First-principles data

## Ba₂PtSe in R3̄m
r²SCAN+rVV10 results
elastic tensor component C11: 68.2 GPa
elastic tensor component C12: 23.8 GPa
elastic tensor component C13: 31.9 GPa
elastic tensor component C33: 60.9 GPa
elastic tensor component C44: 30.4 GPa
elastic tensor component C14: 11.8 GPa

## B₂AsP in I4̄2d
r2SCAN meta-GGA results
hole eff. mass (ab plane): 0.34 m_0
m*h,∥c: 0.34 m_0

## BiCuP₂Se₆ in P3̄1c
HSE06 hybrid DFT results
theoretical minimum direct band gap: 1.75 eV
bandgap calculated with spin–orbit coupling (SOC): 1.37 eV
theoretical Eg^dir (with SOC): 1.39 eV
measured: band gap 1.2 eV (powder, 295 K, diffuse reflectance)

## K₃NdSm₂Te₆ in C2/m
r²SCAN+rVV10 shifted to the HSE06 gap results
remark: 4f levels left out
theoretical onset energy in excess of the band gap Eg: 0.83 eV
absorption threshold for vertical transitions at α = 10 μm⁻¹: 2.81 eV
linear absorption coefficient (direct transitions, 589 nm): 0.00 per μm
ideal solar conversion efficiency of a 0.5 micron thick PV cell without phonon-assisted absorption: 5.9 %

## HfZr₄Ru in C2/m
r2SCAN meta-GGA results
N(EF): 0.67 per eV per atom

## Ni₁₄PdCu in Amm2
r2SCAN meta-GGA results
formation energy per atom: 0.04 eV/atom

## V₁₂AuSi₃ in Pmmm
r2SCAN meta-GGA results
average Bader charge of V: 0.54 e
average Bader charge of Au: -2.06 e
average Bader charge of Si: -1.48 e

## Th₂In in I4/mcm
r2SCAN meta-GGA results
optical reflectivity R at 450 nm: 69 %
optical reflectivity R at 550 nm: 70 %
optical reflectivity R at 633 nm: 68 %
optical reflectivity R at 650 nm: 68 %